InAlSb2 (I-42d, #122)
functional: DFT (PBEsol)
unit cell dimension a: 6.339 Å
cell parameter along the c axis: 12.66 Å

RuCuAl2 (P4/mmm, #123)
functional: DFT (PBEsol)
unit cell dimension a: 3.040 Å
cell parameter along the c axis: 5.650 Å

CdGeAs2 (Amm2), In substituting for Ge (site 2 of 2), 1 in 8
functional: DFT (PBE)
unit cell dimension a: 8.505 Å
b lattice parameter: 8.414 Å
cell parameter along the c axis: 12.12 Å
⟨d⟩ from the doped site to its 4 NNs: 2.672 Å
volume change per atom: 0.895 %

RbAuC2N2 (R-3, #148)
functional: DFT (PBE)
unit cell dimension a: 8.019 Å
cell parameter along the c axis: 26.46 Å
mass density: 3.393 g cm⁻³
average nearest-neighbor distance: 1.622 Å
mean bond length at the Au site for 2-fold coordination: 1.977 Å

rock-salt CaS (Fm-3m, #225)
functional: DFT (PBEsol)
unit cell dimension a: 5.633 Å
experiment: a = 5.68 Å (NaCl type, 298 K)

Al7P6As (Cm, #8)
functional: DFT (PBEsol)
unit cell dimension a: 16.94 Å
b lattice parameter: 3.891 Å
cell parameter along the c axis: 9.522 Å

InSbSe2Te, sheet
functional: DFT (PBEsol)
unit cell dimension a: 4.044 Å
average nearest-neighbor distance: 2.829 Å
vertical height h between the lowest and highest atoms: 6.677 Å
mean bond length at the Se site for 3-fold coordination: 2.805 Å

GeSi5 (C2/m)
functional: DFT (PBEsol)
unit cell dimension a: 6.679 Å
b lattice parameter: 11.57 Å
cell parameter along the c axis: 6.371 Å

B2 NiAl (Pm-3m)
functional: DFT (PBE)
unit cell dimension a: 2.893 Å
mass density: 5.876 g cm⁻³
average nearest-neighbor distance: 2.505 Å
shortest interatomic distance: 2.505 Å
experiment: a = 2.88 Å, density = 5.9 g/cm³ (B2, approximate)

MAX-phase Ti2CGe, aluminum-on-germanium substitution, doped with 12.5% aluminum
functional: r2SCAN meta-GGA
unit cell dimension a: 3.082 Å
cell parameter along the c axis: 13.01 Å
⟨d⟩ from the doped site to its 12 NNs: 2.927 Å
volume change per atom: 0.397 %

Sc2InAlO6 (R3, #146)
functional: r2SCAN meta-GGA
unit cell dimension a: 5.236 Å
cell parameter along the c axis: 14.00 Å

HfZr3CN3 (R3m, #160), sulfur-on-nitrogen substitution (site 2 of 3), 1-in-12 replacement
functional: r2SCAN meta-GGA
unit cell dimension a: 3.278 Å
cell parameter along the c axis: 32.39 Å
⟨d⟩ from the doped site to its 6 NNs: 2.507 Å
volume change per atom: 3.018 %